Simulation summary

compound & symmetry & system & theory & result & lab value \\
\hline
B$_6$CaCrNa$_2$P$_{12}$Re$_2$ & No. 8 & - & HSE & cell volume per atom 14.1 Å^3/atom & - \\
PdScTe & Pnma & (111) surface & r²SCAN & surface formation energy 0.13 J m⁻² & - \\
Ge$_2$SbTe$_2$ & No. 160 & temperature: 300, bands: hse06, carriers: electrons, doping: 19 & AMSET without the carriers' screening of phonons (r2SCAN's bands fitted to HSE06's, with spin-orbit coupling) & electron POP scattering rate at 300 K (undoped crystal) 9.4 per ps; S (AMSET, n$_e$ = 10¹⁹ cm⁻³, T = 300 K) -207 μV K⁻¹ & - \\
rubidium copper selenide (RbCuSe) & No. 194 & (11-24) face & r2SCAN+rVV10 & E$_{vac}$ − E$_{VBM}$ 3.00 eV & - \\
Al$_2$BBe$_8$FO$_{14}$Si & No. 160 & - & r²SCAN & cell volume per atom 8.2 Å^3/atom & - \\
O$_9$Pb$_3$Sb$_4$ & No. 146 & - & HSE & magnetization M 0.00 μ_B/atom & - \\
BaHfKNbO$_6$ & No. 216 & - & r²SCAN & compression modulus 181 GPa & - \\
Al$_2$As$_4$MgSi & No. 82 & - & HSE & calculated minimum direct band gap 1.85 eV; calculated band gap in the presence of spin-orbit coupling 1.73 eV & - \\
erbium cobalt boride (Er$_4$Co$_3$B$_{16}$) & No. 25 & - & r²SCAN & cell volume per atom 9.7 Å^3/atom & - \\
C$_8$PSi$_7$ & No. 216 & - & r2SCAN, for the best-conducting or the mean polarisation & energy ħω_pl of the lowest plasma resonance (highest-conductivity or mean polarisation) 1.48 eV & - \\
intermetallic LaRuSn$_3$ & No. 223 & - & r²SCAN & cell volume per atom 23.7 Å^3/atom & volume = 23.34 Å³/atom (diffraction) \\
MgIn & P4/mmm & - & r2SCAN+rVV10 & cell volume per atom 22.4 Å^3/atom & volume = 23.03 Å³/atom (diffraction) \\